First-principles data

ZrGeTe4 [Cmc21], -2.4% uniaxial strain along [001] | r²SCAN+D3(BJ) | computed band-gap energy: 0.52 eV [observed: unstrained ZrGeTe4 (Cmc21): band gap = 0.5 eV (photoresponse onset)]
cubic rubidium sulfide | PBE+D2 | computed band-gap energy: 2.08 eV
rhombohedral PbSiS3 [R3c], ε_[0001] = -1%, uniaxial | HSE06 hybrid DFT | computed band-gap energy: 2.07 eV
CsRbGe2Cl6 [Pm] | HSE06 hybrid DFT | computed band-gap energy: 4.66 eV
hexagonal AlB<sub>2</sub> (aluminum diboride) [#191], +2.25% biaxial strain in the (10-10) plane | GGA-PBEsol | computed band-gap energy: 0.00 eV
hexagonal tungsten molybdenum nitride (WMo<sub>2</sub>N<sub>3</sub>) [#194], at 2.5 GPa | r2SCAN meta-GGA | computed band-gap energy: 0.00 eV
monoclinic CoSb2 [P21/c], +3% biaxial strain in the (001) plane | GGA-PBEsol | computed band-gap energy: 0.00 eV [observed: unstrained CoSb2 (P21/c): band gap = 0.17 eV (thermal gap)]
cubic cesium bismuth oxide (CsBiO<sub>3</sub>) [#221], -2.4% uniaxial strain along [001] | revPBE+D3(BJ) | computed band-gap energy: 0.00 eV
tetragonal zirconium titanium oxide (ZrTi<sub>3</sub>O<sub>8</sub>) [#115], +3% uniaxial strain along [001] | revTPSS | computed band-gap energy: 2.30 eV
cubic AlSb (aluminum antimonide) [#216] | HSE06@PBE | computed band-gap energy: 1.75 eV [observed: band gap = 1.6 eV (300 K)]
IrNi3GeSi3 [Pm], -1.5% biaxial strain in the (001) plane | revPBE | computed band-gap energy: 0.00 eV
SiO2 [Ima2], -0.8% biaxial strain in the (001) plane | GGA-PBEsol | computed band-gap energy: 5.70 eV [observed: unstrained SiO2 (quartz, P3121): band gap = 9.0 eV (approximate)]
monoclinic ZrCl<sub>4</sub> (zirconium tetrachloride) [#13] | HSE06@PBE | computed band-gap energy: 5.17 eV
BaSc2SnO6 [R32], at 8 GPa | GGA-PBEsol | computed band-gap energy: 1.24 eV
h-boron nitride, -2% biaxial strain in the (0001) plane | r2SCAN meta-GGA | computed band-gap energy: 4.30 eV [observed: unstrained BN (hexagonal, P63/mmc): band gap = 6.4 eV (approximate)]
thenardite (sodium sulfate) [#70], -1.5% biaxial strain in the (001) plane | HSE06@PBE | computed band-gap energy: 7.28 eV
GaS, sheet, +1.6% uniaxial strain in its plane, at right angles to a shortest lattice vector, other dimensions held | GGA-PBE | computed band-gap energy: 2.21 eV
monoclinic indium aluminum nitride (InAl<sub>2</sub>N<sub>3</sub>) [#9], -1.5% biaxial strain in the (010) plane | DFT-LDA | computed band-gap energy: 2.11 eV
monoclinic W<sub>3</sub>MoS<sub>5</sub>Se<sub>3</sub> [#6], at 8 GPa | PBE0@PBE | computed band-gap energy: 1.61 eV
monoclinic In<sub>3</sub>GaP<sub>3</sub>Sb [#6], -0.5% uniaxial strain along [010] | HSE06 hybrid DFT (remark: doubtful: the step to a band edge, which was taken from another method's bands, may not hold here) | computed band-gap energy: 0.00 eV
cubic S (sulfur) [#221] | HSE06+D3(BJ) | computed band-gap energy: 0.00 eV [observed: S (Fddd): band gap = 2.6 eV (300 K)]
cubic strontium hafnate [#221] | DFT-LDA | computed band-gap energy: 3.63 eV [observed: band gap = 6.1 eV (cubic perovskite)]
rhombohedral ZnGaPS [#160], -1.5% biaxial strain in the (0001) plane | GW (G0W0@PBE) | computed band-gap energy: 2.64 eV
tetragonal calcium magnesium chloride (CaMgCl<sub>4</sub>) [#123] | GW (G0W0@PBE) | computed band-gap energy: 5.63 eV